{"formula": "Ti7Si4", "sg": "R-3m", "xc": "MACE-MPA-0 (machine-learned potential)", "remark": "without LO-TO splitting", "ω_max(Γ) [cm^-1]": 399}
{"formula": "Gd3Ni3AlGa2", "sg": "Amm2, no. 38", "xc": "r²SCAN", "magnetic moment [Bohr magnetons per atom]": 2.5}
{"formula": "CoFeAs", "sg": "P4/nmm, no. 129", "xc": "r²SCAN", "V/N [Å^3/atom]": 13}
{"formula": "platinum dinitride", "sg": "Pa-3, no. 205", "case": "-0.5% (111) biaxial strain", "xc": "PET-MAD-S 1.6 (machine-learned potential)", "V/N [Å^3/atom]": 9}
{"formula": "half-Heusler NbIrGe", "xc": "GGA-PBEsol", "ν_VRH": 0.330, "polycrystalline P-wave velocity [km s⁻¹]": 5.283, "isotropic aggregate VS [km s⁻¹]": 2.662, "θD from elastic constants [K]": 341.7}
{"formula": "Cu3Al3SiSe8", "sg": "P-4, no. 81", "xc": "GGA-PBEsol", "effective mass of electrons [mₑ]": 0.17}
{"formula": "CdHg3S4", "sg": "P-43m, no. 215", "xc": "HSE", "V/N [Å^3/atom]": 26}
{"formula": "UFe4Si4", "sg": "I4/m, no. 87", "case": "+3.6% (001) biaxial strain", "xc": "GGA-PBEsol", "remark": "not the ground state", "unit-cell parameter a [Å]": 7.835, "c [Å]": 3.995, "calculated density [g/cm³]": 7.770, "⟨dNN⟩ [Å]": 2.356, "minimum distance from U to its nearest neighbors [Å]": 3.194, "lattice strain perpendicular to the (001) planes [%]": -3.317}
{"formula": "Ta2CrS6", "sg": "P-31m, no. 162", "xc": "PBEsol+DMFT", "largest persistent d-electron local moment in the paramagnet [μ_B]": 2.451, "maximum instantaneous local moment of a d shell [μ_B]": 2.873}
{"formula": "Na3TeF", "sg": "Pm-3m, no. 221", "case": "+0.5% (001) biaxial strain", "xc": "WC", "effective mass of electrons [mₑ]": 0.23}
{"formula": "MgHfTiAg", "sg": "P4mm, no. 99", "xc": "r²SCAN", "calculated density [g/cm³]": 7.738, "⟨dNN⟩ [Å]": 2.883, "unit-cell parameter a [Å]": 3.085, "c [Å]": 8.082, "avg. NN distance at the Ti site (12 neighbors) [Å]": 3.045}
{"formula": "Hf2FeAl", "sg": "P4/mmm, no. 123", "xc": "PBEsol+SOC", "calculated energy band gap [eV]": 0.0}
{"formula": "Co2Pt2Ni3", "sg": "C2/m, no. 12", "xc": "HSE03", "remark": "doubtful: it relaxed to a cell whose proportions differ from the given one's by over 8%", "V/N [Å^3/atom]": 13}
{"formula": "Ti2CoPd", "sg": "P4/mmm, no. 123", "xc": "r²SCAN", "formation energy [eV/atom]": -0.4}
{"formula": "NaMgSb", "sg": "P4/nmm, no. 129", "case": "under uniaxial strain of +1% in the [110] direction", "xc": "PET-OMAD-S+D3(BJ) (machine-learned potential)", "V/N [Å^3/atom]": 25, "experimental value": "unstrained NaMgSb (P4/nmm): volume 27.57 Å³/atom (diffraction)"}
{"formula": "HfSn2GeO8", "sg": "Cmmm, no. 65", "xc": "MS1", "hole effective mass (harmonic mean over directions) [mₑ]": 1.684}
{"formula": "TaNbVWTe8", "sg": "Cm", "xc": "optB88-vdW", "magnetic moment [Bohr magnetons per atom]": 0.1}
{"formula": "Ca2CoNi3", "sg": "C2/m, no. 12", "xc": "r²SCAN", "magnetic moment [Bohr magnetons per atom]": 0.0}
{"formula": "Hg2Mg5S4Se3", "sg": "R3m, no. 160", "xc": "MVS", "calculated direct band gap [eV]": 1.456}
{"formula": "4H-carborundum", "case": "strained +4.5% in shear between [1-100] and [11-20]", "xc": "GGA-PBEsol", "effective mass of electrons [mₑ]": 0.34, "experimental value": "unstrained SiC (4H, P63mc): electron mass 0.36 m_e (conductivity)"}
{"formula": "In3Se2S", "sg": "Immm", "xc": "GGA-PBEsol", "density of electronic states g(E) within roughly 0.2 eV on either side of the Fermi level [states/eV per atom]": 0.446}
{"formula": "Zr2N2O", "sg": "C2/m, no. 12", "case": "+1% (100) biaxial strain", "xc": "r²SCAN", "V/N [Å^3/atom]": 12}
{"formula": "YC12", "sg": "Fm-3m, no. 225", "xc": "GGA-PBEsol", "formation energy [eV/atom]": 1.9}
{"formula": "BaPdS2", "sg": "Cmcm", "case": "-1% biaxial strain in the (001) plane", "xc": "GGA-PBEsol", "remark": "doubtful: the gap is so narrow that the bands may be inverted", "hole effective mass (harmonic mean over directions) [mₑ]": 1.037}